| formula | symmetry | case | theory | remark | result | observed |
|---|---|---|---|---|---|---|
| sodium lanthanum titanate | Fm$\bar{3}$m, no. 225 | - | revTPSS | - | m$_e$* 0.55 m_e | - |
| zinc metasilicate | Cm, no. 8 | - | PBE | - | calculated electronic band gap 1.21 eV | - |
| WPF | P$\bar{6}$m2, no. 187 | P = 3 GPa | PBE+D3(BJ) | - | average volume per atom 14.1 A^3/atom | - |
| InAlO$_3$ | P6$_3$/mmc, no. 194 | biaxial ε$_∥$ = +1%, (10$\bar{1}$0) plane | r2SCAN | - | average volume per atom 11.0 A^3/atom | - |
| Pd$_4$Ni$_4$Ge$_3$Si$_5$ | Pm, no. 6 | - | MACE-MPA-0 (machine-learned potential) | - | E$_{form}$ -0.45 eV per atom | - |
| Ga7P4As3 | R3m | - | PBE | - | density 4.502 g/cm^3; average nearest-neighbor distance 2.405 Å; lattice constant a 3.965 Å; cell parameter along the c axis 68.01 Å; average Ga-site bond length (4 nearest neighbors) 2.429 Å | - |
| hafnium nitride | F$\bar{4}$3m, no. 216 | biaxial ε$_∥$ = -2.4%, (001) plane | PW91 | - | D(E) averaged from about 0.2 eV below to about 0.2 eV above E$_F$ 0.323 states/eV per atom; average Fermi velocity 7.374 10⁵ m/s; elastic strain energy 16.60 meV/atom; ⟨σ$_∥$⟩ (tension positive) -7.577 GPa | - |
| bismuth triiodide | P$\bar{3}$1m, no. 162 | - | LDA | - | m$_e$* 0.33 m_e | - |
| HfZr | Cmmm | - | MS2 | - | average volume per atom 21.9 A^3/atom | - |
| ZrVN2 | Imm2 | - | PET-OMat-S (machine-learned potential) | - | polycrystalline shear modulus in the Voigt-Reuss-Hill approximation 153.3 GPa; Young's modulus (Voigt–Reuss–Hill average) 379.6 GPa; ν (Hill average) 0.238; aggregate compressional wave velocity V$_P$ 8.181 km s⁻¹; transverse elastic wave velocity in the polycrystal 4.794 km s⁻¹; θ$_D$^el 720.5 K | - |
| Al$_3$P$_2$Sb | P3m1, no. 156 | - | HSE06 | - | calculated electronic band gap 0.80 eV | - |
| W$_2$MoS$_5$Se | - | two-dimensional (2D) nanosheet | PBEsol | - | calculated electronic band gap 1.76 eV | - |
| Ca$_2$ZrTiO$_6$ | Fm$\bar{3}$m, no. 225 | - | MACE-MPA-0 (machine-learned potential) | - | average volume per atom 13.0 A^3/atom | - |
| AuVO2 | R-3m | spins ferromagnetic | PBE+D3(BJ) | - | average volume per atom 13.4 A^3/atom | - |
| Ca2AuN | No. 225 | at 2.5 gigapascals | AM05 | doubtful: the gap is so narrow that the bands may be inverted | m$_h$* (harmonic average over directions) 0.232 m_e | - |
| TiSiS2 | Pmm2 | - | PBE+D3(BJ) | - | E$_{form}$ -0.75 eV per atom | - |
| Li3NbTe3S | R3m | - | SevenNet-l3i5 (machine-learned potential) | - | E$_{form}$ -0.80 eV per atom | - |
| hexagonal gadolinium oxide | - | under uniaxial strain of -4.5% in the [1$\bar{1}$00] direction, other dimensions fixed | optB86b-vdW+U | - | highest spin magnetic moment among all atomic sites 6.839 μB | - |
| Sn$_3$Si$_5$ | P$\bar{4}$3m, no. 215 | - | GFN1-xTB (tight binding) | - | bulk modulus 73 GPa | - |
| Li$_2$Ga | P6$_3$/mmc, no. 194 | - | PET-MAD-S 1.6 (machine-learned potential) | - | E$_{form}$ -0.19 eV per atom | Li2Ga (Cmcm): formation enthalpy -73.8 kJ/mol, or -0.255 eV per atom (by direct reaction calorimetry) |
| Al$_4$AsP$_3$ | P$\bar{4}$3m, no. 215 | in the unit cell of Ga$_4$AsP$_3$ | PBE | - | lowest Γ-point phonon frequency excluding acoustic modes (imaginary reported as negative) 120.7 cm^-1; mean clamped-ion dielectric constant 8.460; zero-frequency electronic refractive index (directional average) 2.909; linear birefringence (e-ray index minus o-ray index) 0.000 | - |
| YInGa$_2$O$_6$ | P$\bar{3}$m1, no. 164 | - | PBEsol | - | m$_e$* 0.29 m_e | - |
| cubic diamond (carbon) | - | - | PBE | - | ν (Hill average) 0.069; hardness (Vickers, empirical estimate) 78.62 GPa; aggregate compressional wave velocity V$_P$ 17.96 km s⁻¹; transverse elastic wave velocity in the polycrystal 12.22 km s⁻¹; θ$_D$^el 2218 K | Poisson's ratio 0.069 (diamond, polycrystal, CVD), Knoop hardness 8000 kgf/mm² (diamond, natural), longitudinal speed of sound 18350 m/s (diamond, 293 K), transverse speed of sound 12300 m/s, or 12.3 km/s (diamond), Debye temperature 1860 K (diamond, approximate value) |
| SbBN$_2$ | P$\bar{6}$m2, no. 187 | - | rVV10 | - | E$_{form}$ 1.44 eV per atom | - |
| ScVZn$_2$ | P4/mmm, no. 123 | in the ferromagnetic phase | LDA | doubtful: it relaxed to a cell whose proportions differ from the given one's by over 8% | magnetic moment per atom 0.00 Bohr magnetons per atom | - |
| tantalum pentoxide | I4/mmm, no. 139 | - | PBEsol | - | calculated E$_g$ (direct) 1.637 eV | Ta2O5 (Amm2): band gap 4.0 eV (powder, diffuse reflectance) |
| molybdenum diselenide | - | two-dimensional (2D) nanosheet, isotropic in-plane strain of +2% | Stillinger-Weber (force field) | - | lowest Γ-point phonon frequency excluding acoustic modes (imaginary reported as negative) 166.5 cm^-1 | - |
| Cr$_2$OTeCl$_2$ | Pmm2, no. 25 | - | PBE | doubtful: it includes the strain energy of another functional's geometry | E$_{form}$ -0.89 eV per atom | - |
| AlBN2 | - | sheet | PBEsol | without LO-TO splitting | highest optical phonon frequency at Γ 1280 cm^-1 | - |
| cubic strontium fluoride | Fm$\bar{3}$m, no. 225 | - | PBEsol | without LO-TO splitting | highest optical phonon frequency at Γ 283 cm^-1 | highest zone-centre phonon 383 cm⁻¹ (fluorite, 300 K) |
| Y$_2$Sc$_5$AlN$_8$ | C222, no. 21 | - | PET-OMat-S (machine-learned potential) | - | E$_{form}$ -1.71 eV per atom | - |
| PbNiCo$_2$O$_4$ | P2/m, no. 10 | - | PET-MAD-S 1.6 (machine-learned potential) | - | average volume per atom 10.8 A^3/atom | - |